Calculated properties

r²SCAN run on Cd2YbSb2 (P-3m1) finished: cell length a = 4.683 Å, c = 7.488 Å, volumetric mass density = 7.488 g/cm³, average distance from each atom to its closest neighbor = 2.952 Å [experimental value: a = 4.651 Å (single crystal, single-crystal X-ray diffraction)]
PET-OMat-S (machine-learned potential) run on Ga4In2As3Sb3 (P3m1) finished: cell volume per atom = 28.8 Å^3/atom
HSE06+D3 run on 2H-WS2 (P63/mmc), +6.75% shear strain between [0001] and [1-100] (remark: without LO-TO splitting) finished: highest Γ-point phonon frequency = 461 cm-1 [experimental value: unstrained WS2 (P63/mmc): highest zone-centre phonon 438.3 cm⁻¹ (powder, 300 K, infrared reflectance)]
PET-OMat-S (machine-learned potential) run on LiMgAs (F-43m) finished: E_form = -0.75 eV atom⁻¹
r²SCAN run on Sc2HfN (Immm), -1.2% biaxial strain in the (001) plane finished: min. optical phonon freq. at Γ (imag. as negative) = 163.8 cm-1
r²SCAN run on VAlO4 (F-43m) (remark: without LO-TO splitting) finished: highest Γ-point phonon frequency = 1055 cm-1
r²SCAN run on AlSiTe3 (C2/m) (remark: doubtful: it includes the strain energy of another functional's geometry) finished: E_form = -0.33 eV atom⁻¹
r²SCAN+D3(BJ) run on Au6SrF8 (R-3) (remark: doubtful: it includes the strain energy of another functional's geometry) finished: E_form = -1.21 eV atom⁻¹
optB88-vdW run on ordered W0.375Mo0.625 (P4/mmm), on the lattice of W3Cr5 finished: mean density of states in a window of roughly ±0.2 eV centred on E_F = 0.545 states/eV per atom
GGA-PBEsol run on ordered CdSe0.2Te0.8 (I-4) finished: elastic tensor component C13 = 37.49 GPa, elastic tensor component C33 = 54.66 GPa, elastic tensor component C44 = 20.24 GPa, Poisson's ratio (Hill) = 0.350, longitudinal wave speed c_L in a polycrystal = 3.274 km s⁻¹, isotropic aggregate V_S = 1.571 km s⁻¹
rVV10 run on VTe2 (P-3m1) finished: mean density of states in a window of roughly ±0.2 eV centred on E_F = 0.877 states/eV per atom, average Fermi velocity = 1.872 10⁵ m/s, spin polarization near the Fermi level = 73.88 %, maximum local spin moment = 1.356 μB
GGA-PBEsol run on GaIn2N3 (P-3m1), -1.5% uniaxial strain along [0001] finished: cell volume per atom = 11.4 Å^3/atom
r²SCAN run on PtRh3Mo4 (Cmm2) finished: computed E_g = 0.00 eV
HSE06 run on orthorhombic In2Ba2O5 finished: computed E_g^dir = 2.287 eV [experimental value: optical gap 2.94 eV (at an unstated temperature, by diffuse reflectance spectroscopy, on a polycrystal)]
r²SCAN run on MgBa2S2I2 (I4/mmm) (remark: without LO-TO splitting) finished: highest Γ-point phonon frequency = 341 cm-1
r²SCAN run on ordered Hg0.2Zn0.8Te0.8S0.2 (I-4) (remark: without LO-TO splitting) finished: highest Γ-point phonon frequency = 277 cm-1